Simulation summary

G0W0 with spin-orbit coupling predicts that PbGe<sub>2</sub>I<sub>6</sub> in R-3m, rhombohedral has a calculated band gap of 2.69 eV.
LDA gives Zr<sub>3</sub>C<sub>2</sub>N in P-3m1, trigonal a bulk modulus of 259 GPa.
HSE06+D3 predicts that thallium hexachlorostannate in Fm-3m, cubic has a calculated band gap of 3.88 eV.
r2SCAN gives Ba<sub>2</sub>Ag<sub>5</sub>Al<sub>5</sub> in Cmmm, orthorhombic a magnetic moment of 0.00 μB/atom.
r2SCAN gives Ba<sub>3</sub>Sc<sub>2</sub>O<sub>5</sub>F<sub>2</sub> in I4/mmm, tetragonal a calculated band gap of 4.45 eV.
r2SCAN gives HfZrC<sub>2</sub> in R-3m, rhombohedral a bulk modulus of 238 GPa.
HSE06+D3 gives TiS3 in P21/m a calculated least direct gap of 1.10 eV, a density of 3.45 g/cm³ and an energy above competing phases of -50 meV/atom. When it is measured, the optical gap is 1.0 eV (rounded literature value) and the density is 3.22 g/cm³ (pycnometry).
r2SCAN gives Zr<sub>2</sub>CoCuGe<sub>2</sub> in P2<sub>1</sub>/m, monoclinic a bulk modulus of 145 GPa.